DFT results

| Compound | Symmetry | Method | Remark | Formation energy from the elements [eV atom⁻¹] | observed |
|---|---|---|---|---|---|
| Ta2NbVN4 | P4mm | vdW-DF3-opt2 | not the ground state; doubtful: it includes the strain energy of another functional's geometry | -1.17 | - |
| intermetallic MgZrPd2 | P4/mmm | PBEsol | - | -0.66 | - |
| SnGe7C4 | P3m1 | r2SCAN | - | 0.60 | - |
| strontium magnesium phosphide SrMg2P2 | P-3m1 | r2SCAN | - | -1.16 | - |
| intermetallic WRuCoNi | Pmmm | PBEsol | - | -0.05 | - |
| zirconium vanadium antimonide ZrVSb | I4/mmm | PET-MAD-S 1.6 (machine-learned potential) | - | -0.51 | - |
| K2SCl6 | Fm-3m | r2SCAN | - | -1.17 | - |
| lanthanum aluminum sulfide LaAlS2 | P21/m | r2SCAN | - | -1.68 | - |
| NaCd2GaSe4 | I-42m | PBEsol | - | -0.68 | - |
| Sn2Pb2SSe3 | Pmm2 | MACE-MPA-0 (machine-learned potential) | - | -0.49 | - |
| Nb2Cu | P21/m | PET-MAD-S 1.6 (machine-learned potential) | - | 0.04 | - |
| Ge4S3Te | R3m | vdW-DF3-opt1 | - | -0.12 | - |
| intermetallic CuPt | Pmma | TM | doubtful: it includes the strain energy of another functional's geometry | -0.10 | - |
| barium iridium zinc nitride Ba2IrZnN | P4/mmm | PBEsol | - | -0.44 | - |
| tungsten boride W2B3 | Imm2 | LDA | doubtful: it includes the strain energy of another functional's geometry | -0.34 | - |
| Ir4NbV3 | I4/mmm | PBEsol | - | -0.48 | - |
| intermetallic SrCaAlGa | F-43m | r2SCAN | - | -0.27 | - |
| MgLi2Br2Cl2 | Cmmm | r²SCAN+D3(BJ)-ATM | - | -2.02 | - |
| LiBaSb | P63/mmc | HSE06 | - | -1.11 | - |
| ScYN2 | Pmm2 | LDA | doubtful: it includes the strain energy of another functional's geometry | -2.14 | - |
| calcium tin selenide CaSn2Se3 | P-3m1 | LDA | doubtful: it includes the strain energy of another functional's geometry | -0.92 | - |
| intermetallic Pt2CuIn | P4/mmm | r2SCAN | - | -0.43 | - |
| Cs2AgRhF6 | Fm-3m | BLYP | doubtful: it includes the strain energy of another functional's geometry | -2.11 | - |
| Au3Pd | Pmm2 | LDA | doubtful: it includes the strain energy of another functional's geometry | -0.02 | Au3Pd (alloy, Fm-3m): formation enthalpy -32 kJ/mol (298 K, direct reaction calorimetry) |